First-principles data

Q: What does RPBE give for MgZn3Se4 (Pm-3m) (remark: doubtful)?
A: The average DOS within approximately ±0.2 eV of the Fermi level is 0.193 states/eV per atom.

Experiment gives unstrained SiC (α, wurtzite, P63mc) an electron mass of 0.6 m_e.
Q: What does GFN1-xTB (tight binding) give for 33R-SiC (uniaxial strain ε = -2% along [1-100])?
A: The average electron effective mass is 0.57 m_0.

Task: estimate the revPBE result for a sheet of GeSSe (remark: without LO-TO splitting).
Answer: ω_max(Γ) 351 1/cm

Q: What does PET-MAD-S 1.6 (machine-learned potential) give for monoclinic InGaP2 (Cm)?
A: The mean atomic volume is 22.8 Å³/atom.

When BaSnO3 (Pm-3m) is measured, the shear modulus is 99.9 GPa (ceramic, 298 K, 95% dense) and the Young's modulus is 244 GPa (powder, ultrasonic pulse-echo).
Task: estimate the PET-OMAD-S (machine-learned potential) result for perovskite BaSnO3.
Answer: G_VRH 94.56 GPa, E_VRH 233.2 GPa, elastic stiffness constant C11 275.6 GPa, elastic stiffness constant C12 80.77 GPa and elastic stiffness constant C44 92.69 GPa

Q: What does HSE give for NaLiV2O6 (C2/c)?
A: The theoretical energy gap is 4.68 eV.

Task: estimate the GGA-PBE result for rhombohedral Sn4GeSTe4 (R3m) ((11-20) plane strained biaxially by +3%, remaining dimensions unchanged).
Answer: strain-induced change in total energy 10.63 meV atom⁻¹ and mean in-plane normal stress in the tension-positive convention 1.749 GPa

Task: estimate the LDA result for trigonal ScAl3N4 (P3m1) (pressure: 8 GPa).
Answer: average electron effective mass 0.88 m_0